Compound	Symmetry	Case	expt.	Theory	Remark	Volume [Å³/atom]
tetragonal PbSn4S5	I4/mmm	uniaxial strain ε = -2% along [110]	-	GGA-PBEsol	-	23.6
monoclinic ScCu2AlO4	C2/m	ε_biax = +1.5% in the (001) plane	-	SevenNet-l3i5 (machine-learned potential)	-	11.8
rhombohedral IGZO	R3m	uniaxial strain ε = +1.6% along [11-20]	-	PET-MAD-S 1.6+D3(BJ) (machine-learned potential)	-	11.6
monoclinic Ga2AlN3	C2/c	-	-	GGA-PBEsol	-	9.0
rhombohedral Fe3Co4	R-3m	uniaxial strain ε = +1.6% along [11-20]	-	DFT-LDA	-	9.7
monoclinic Pd3Bi2Se2	C2/m	ε_biax = -1% in the (100) plane	-	PET-OMat-S (machine-learned potential)	-	22.3
orthorhombic PZT 50/50	Pmm2	ε_biax = -0.5% in the (100) plane	-	MACE-MPA-0 (machine-learned potential)	doubtful: it relaxed to a cell whose proportions differ from the given one's by over 8%	14.6
orthorhombic TaW2MoC4	Amm2	-	-	r2SCAN meta-GGA	-	10.7
rhombohedral FeNi	R-3m	-	FeNi (P4/mmm): volume = 11.49 Å³/atom (diffraction)	GGA-PBEsol	-	10.8
cubic tetranickel nitride	-	ε_biax = -1% in the (110) plane	-	DFT-LDA	-	9.6
hexagonal Y5Si3H	P6_3/mcm	-	-	GGA-PBE	-	21.6
tetragonal strontium lanthanum gallate	I4mm	-	-	GGA-PBEsol	-	13.1
Ag2S	P21/m	-	Ag2S (P21/c): volume = 18.90 Å³/atom (diffraction)	PET-OMat-S (machine-learned potential)	doubtful: it relaxed to a cell whose proportions differ from the given one's by over 8%	22.7
cubic tin monoxide	Fm-3m	-	SnO (P4/nmm): volume = 17.48 Å³/atom (diffraction)	rVV10	-	17.0
orthorhombic RuCoNi3Al5	Amm2	uniaxial strain ε = -1.5% along [010]	-	PET-OMat-S (machine-learned potential)	-	12.2
BiMn2ScO6	R3	-2.4% biaxial strain in the (0001) plane	-	LDA+U	-	11.0